We ran GGA-PBE on ordered CaS$_{0.5}$Se$_{0.5}$ in P$\bar{6}$m2 and found that its lowest zone-center optical phonon frequency (negative if imaginary) is 99.29 cm⁻¹ and its mean electronic dielectric constant ε$_∞$ is 4.175.
When Ni$_2$YB$_2$C in I4/mmm (+2% (001) biaxial strain) is calculated with vdW-DF-cx, the electronic density of states near the Fermi level (within about 0.2 eV) is 0.426 states/eV per atom, the E$_{strain}$ is 7.370 meV per atom and the mean in-plane stress σ$_∥$ (positive = tensile) is 4.863 GPa.
We ran r²SCAN+rVV10 on ordered SnS$_{1.5}$Se$_{0.5}$ in Cm (under 6 GPa) (remark: doubtful) and found that its electron band mass is 0.28 m_0.
When AlTlPAs in Pmm2 is calculated with PW91, the formation enthalpy is -0.19 eV per atom.
When Zn$_2$Ti in P6$_3$/mmc (-1.5% strain along the [11$\bar{2}$0] axis, no transverse cell relaxation) is calculated with TPSS, the electronic density of states near the Fermi level (within about 0.4 eV) is 0.657 states/eV per atom, the spin polarization near the Fermi level is -13.47 % and the largest on-site spin moment is 0.948 Bohr magnetons.
We ran GGA-PBE on a two-dimensional crystal of ordered WSe$_{1.5}$Te$_{0.5}$ (remark: doubtful) and found that its electron affinity (EA) is 3.35 eV.
We ran DFT-LDA on Cd2ZnSe3 in P3m1 and found that its Hill shear modulus is 16.22 GPa, its E$_{VRH}$ is 45.03 GPa, its elastic stiffness constant C$_{11}$ is 93.21 GPa, its elastic stiffness constant C$_{12}$ is 54.05 GPa and its elastic stiffness constant C$_{13}$ is 50.87 GPa.
Experiment gives Ni2MnSb (Fm-3m) a saturation moment per atom of 0.8175 μB (low-temperature magnetization). We ran GGA-PBEsol on Heusler Ni$_2$MnSb and found that its net spin moment is 0.96 μB per atom.
When tetragonal Na5CoSO2 in #123 is calculated with GGA-PBE, the net spin moment is 0.22 μB per atom.
We ran rev-vdW-DF2 on MgP2H8 in P-3m1 and found that its formation enthalpy is 0.43 eV per atom.
We ran GGA-PBEsol on MnSnSr$_2$O$_6$ in P$\bar{3}$m1 (remark: not the ground state) and found that its elastic stiffness constant C$_{33}$ is 246.2 GPa, its elastic stiffness constant C$_{44}$ is 8.19 GPa, its largest on-site spin moment is 2.391 Bohr magnetons and its Poisson's ratio (Hill) is 0.323.
When SnRh$_2$Mg in Fm$\bar{3}$m is calculated with SevenNet-l3i5 (machine-learned potential), the volume per atom is 16.0 Å^3/atom.